First-principles data

1. CaBe5P4 [P-3m1]: PET-OMat-S (machine-learned potential) (remark: without LO-TO splitting) highest optical phonon frequency at Γ 546 cm^-1
2. tellurium dioxide (TeO2) [C2], +3% (100) biaxial strain, out-of-plane dimension fixed: DFT (r2SCAN) (remark: without LO-TO splitting) highest optical phonon frequency at Γ 780 cm^-1; vs experiment: TeO2 (P41212): highest zone-centre phonon 786 cm⁻¹ (at 85 K, by Raman scattering, on a single crystal)
3. W4ZnGeC2 [P-6m2]: DFT (PBEsol) (remark: without LO-TO splitting) highest optical phonon frequency at Γ 635 cm^-1
4. arsenic(III) selenide (As2Se3) [C2/m], ε_[100] = -3%, uniaxial: PET-OMat-S+D3(BJ) (machine-learned potential) (remark: without LO-TO splitting) highest optical phonon frequency at Γ 244 cm^-1